Computed values

GGA-PBEsol gives KMgAs [P4/nmm] a calculated energy gap of 1.2 eV.
GGA-PBE predicts that Au1 Ge1 La1 [P63mc, no. 186] (+1.5% equibiaxial strain in (0001), other strain components zero) has a calculated energy gap of 0.0 eV.
HSE06@PBE gives I1 P1 Sr2 [R-3m, no. 166] a calculated energy gap of 2.3 eV.
GGA-PBEsol gives B1 Lu1 Rh3 [Pm-3m, no. 221] a calculated energy gap of 0.0 eV.
LDA (VWN) gives cubic BaF2 [Fm-3m] (at 10 GPa) a calculated energy gap of 7.0 eV. In the lab, BaF2 (Fm-3m) at ambient pressure shows a band gap of 10.59 eV.
GGA-PBEsol predicts that 2H-ZnS ((0001) biaxial strain, ε = +1.6%) has a calculated energy gap of 2.1 eV. When unstrained ZnS (2H, P63mc) is measured, the band gap is 3.91 eV (2 K, gap at Gamma).
GGA-PBEsol gives Ag1 Bi1 Mg1 [F-43m, no. 216] a calculated energy gap of 0.0 eV.
PBEsol+D3(BJ) gives hcp Cd [P63/mmc] a calculated energy gap of 0.0 eV. In experiments on Cd (P63/mmc), the band gap is 0 eV (a metal, no gap).
PBEsol0 predicts that alpha-GeTe (uniaxially strained by -3% along [1-100], zero transverse strain) has a calculated energy gap of 0.9 eV. As measured, unstrained GeTe (R3m) has an optical gap of 0.8 eV (crystalline, approximate absorption edge, probably Burstein-shifted above the true gap).
GW (G0W0@PBE) gives In1 P1 a calculated energy gap of 1.2 eV. Measurements on it find a band gap of 1.35 eV (cubic (-43m)).
GW (G0W0@PBEsol) predicts that wurtzite SiC (at 6 gigapascals) has a calculated energy gap of 3.1 eV. Experiment gives SiC (P63mc) at ambient pressure a band gap of 3.33 eV (optical).
optB86b-vdW predicts that Te1 Zn1 ((001) biaxial strain, ε = -2.4%) has a calculated energy gap of 1.1 eV. As measured, unstrained Te1 Zn1 (F-43m) has a band gap of 2.26 eV (298 K).